DFT results

rhombohedral LiPO3 (R-3) was studied in r2SCAN+rVV10, where its static dielectric constant equals 3.9.

Within HSE06 hybrid DFT, monoclinic Ca2BN2(N3) (C2/m) is found to have a static dielectric constant of 7.5.

Within r2SCAN meta-GGA, trigonal Na2Sb(AsF6)F6 (P312) is found to have a static dielectric constant of 3.9.

tetragonal Li2CaSiO4 (I-42m) was studied in r2SCAN meta-GGA, where its static dielectric constant equals 9.1.

In experiments on BiB3O6 (α, C2), the static permittivity is 12 (single crystal, 298 K, eps11 component, constant stress, impedance method). Within r2SCAN meta-GGA, orthorhombic BiB3O6 (Pca2_1) is found to have a static dielectric constant of 20.1.

Within r2SCAN+rVV10, triclinic Zr2Te4O11Br2 (P-1) is found to have a static dielectric constant of 16.7.

monoclinic CuScSe2 (C2/m) was studied in r2SCAN meta-GGA, where its static dielectric constant equals 18.4.

In experiments on LaOCl (P4/nmm), the static permittivity is 10.8 (nanostructure, along c). tetragonal LaOCl was studied in r2SCAN+D4, where its static dielectric constant equals 14.8.

orthorhombic LiAuS (Cmcm) was studied in r2SCAN meta-GGA, where its static dielectric constant equals 9.0.

trigonal SrCd2Sb2 (P-3m1) was studied in r2SCAN+rVV10, where its static dielectric constant equals 20.3.

Experiment gives BaSiO3 (P212121) a static permittivity of 11.1 (polycrystal, 92.4% dense, Hakki-Coleman resonator). Within r2SCAN meta-GGA, orthorhombic BaSiO3 (Cmc2_1) is found to have a static dielectric constant of 9.7.

Within r2SCAN meta-GGA, orthorhombic RbAlF4 (Amm2) is found to have a static dielectric constant of 5.1.

Within r2SCAN+rVV10, tetragonal Cs2AgAuCl6 (I4/mmm) is found to have a static dielectric constant of 11.7.

Within r2SCAN meta-GGA, rhombohedral ZrVO3(PO4) (R-3) is found to have a static dielectric constant of 10.6.

rhombohedral BaGeF6 (R-3m) was studied in r2SCAN meta-GGA, where its static dielectric constant equals 7.7.

Experimentally, ZrO2 (phase not stated) has a static permittivity of 25. rutile-type ZrO2 was studied in DFT (PBEsol), where its static dielectric constant equals 36.7.

MgCuSb (F-43m) was studied in r2SCAN+rVV10, where its static dielectric constant equals 20.2.

rhombohedral LiSnBr3 (R3c) was studied in DFT (PBEsol), where its static dielectric constant equals 19.9.

Within r2SCAN meta-GGA, monoclinic RbVB2O6 (Cc) is found to have a static dielectric constant of 8.5.

As measured, Sr3Ti2O7 (I4/mmm) has a static permittivity of 57.9 (Ruddlesden-Popper n=2, ceramic, 300 K, dielectric measurement). Within r2SCAN meta-GGA, Ruddlesden–Popper Sr3Ti2O7 (I4/mmm) is found to have a static dielectric constant of 132.8.

Within r2SCAN+rVV10, orthorhombic Sn2O3 (Pmn2_1) is found to have a static dielectric constant of 11.4.

Na2HfF6 (P21/c) was studied in r2SCAN meta-GGA, where its static dielectric constant equals 6.5.

CsNaPdP2 (Cmcm) was studied in r2SCAN+rVV10, where its static dielectric constant equals 13.8.

Within r2SCAN+rVV10, Pb2(CN2)S (R-3m) is found to have a static dielectric constant of 67.8.

Ba2TiO4 (Fmm2) was studied in r2SCAN meta-GGA, where its static dielectric constant equals 44.2.

Within HSE06 hybrid DFT, rhombohedral CsY(CO3)2 (R-3m) is found to have a static dielectric constant of 7.1.

CsAuS2 (P4/mbm) was studied in r2SCAN+rVV10, where its static dielectric constant equals 8.0.

rhombohedral NaSbSe2 (R-3m) was studied in r2SCAN meta-GGA, where its static dielectric constant equals 120.5.

Ge3TeI2Br2 (C2) was studied in r2SCAN+rVV10, where its static dielectric constant equals 37.0.

monoclinic LiSbO2 (C2/c) was studied in r2SCAN+rVV10, where its static dielectric constant equals 9.0.

tetragonal NbOCl3 (P-42_1m) was studied in r2SCAN+D4, where its static dielectric constant equals 6.4.

Within HSE06 hybrid DFT, hexagonal LiTaO2 (P6_3/mmc) is found to have a static dielectric constant of 14.4.